DFT results

Ni₅Cr in #189 by r2SCAN -> net moment 0.92 μB per atom
CoIrMnGe in #216, 9 GPa by PBEsol -> net moment 1.25 μB per atom
Ni3Cu in R-3m by HSEsol -> net moment 0.64 μB per atom
FePd2Rh in I-4m2, at 4 GPa by rev-vdW-DF2 -> net moment 0.93 μB per atom
FeBr4 in Cmmm by rev-vdW-DF2 -> net moment 0.00 μB per atom
D019 Fe3Ga in P63/mmc by HSE06 -> net moment 2.18 μB per atom
NiPt₂Fe in #12 by optB86b-vdW -> net moment 1.10 μB per atom
MoCo5 in Cmmm by PBEsol -> net moment 0.69 μB per atom
Mn₄ZrSc in #216 by LDA -> net moment 0.24 μB per atom
SnCoMn₂ in #216, under biaxial strain of +1% in the (111) plane by MS-PBEl (remark: doubtful: the run may have ended in a false, metastable or unconverged electronic or spin state) -> net moment 2.21 μB per atom [lab value: unstrained SnCoMn2 (F-43m): saturation moment per atom = 0.745 μB (polycrystal, 5 K, SQUID)]
V₂MgBr₆ in #12, constrained to the MgV₂Cl₆ lattice by HISS -> net moment 0.67 μB per atom
CsCl-type MnZn by AM05 -> net moment 1.58 μB per atom
Mn3GaN in Pm-3m by PBEsol -> net moment 0.56 μB per atom
Ni₂FeMgC in #123, ε = -1.5% along [100], all other strain components zero by MS-PBEl -> net moment 0.35 μB per atom
La2Mn3CoGe4 in C222 by PBEsol -> net moment 0.53 μB per atom
FeInPbF₆ in #156 by r2SCAN -> net moment 0.56 μB per atom
InCo₂Hf in #225 by LDA -> net moment 0.23 μB per atom
AuNi₄ in #12 by r2SCAN -> net moment 0.59 μB per atom
ZnFe₂MnN in #123, under biaxial strain of +1% in the (110) plane by rMS-RPBEl -> net moment 1.57 μB per atom
VNbFeO₆ in #1 by BEEF-vdW -> net moment 0.44 μB per atom
HfMnF₆ in #225 by TPSS -> net moment 0.62 μB per atom
TiTaCo2Ge2 in P4mm, on the lattice of TiTaV2Ge2 by MS-B86bl -> net moment 0.54 μB per atom
WVS₄ in #38 by HSE06+D3(BJ) (remark: doubtful) -> net moment 0.17 μB per atom
RuFrF₆ in #148 by PBEsol+SOC -> net moment 0.37 μB per atom
NbCoNiSi2 in F222 by vdW-DF-C09 -> net moment 0.03 μB per atom
VSe₂ (vanadium(IV) selenide) in #194, constrained to the VS₂ lattice by PBEsol -> net moment 0.18 μB per atom
CuRuAlCo in #139 by optB86b-vdW -> net moment 0.41 μB per atom
In₂AlCo₄Ge in #47, under biaxial strain of +3% in the (001) plane by r²SCAN+rVV10 -> net moment 0.37 μB per atom
PtTiS₂Te₂ in #156 by rVV10 -> net moment 0.05 μB per atom
Co₂AgBO₄ in #121 by rVV10 (remark: not the ground state) -> net moment 0.75 μB per atom
CuInGa4O8 in F-43m by LDA -> net moment 0.00 μB per atom
In₂Fe in #69, constrained to the FeSn₂ lattice by vdW-DF-cx -> net moment 0.00 μB per atom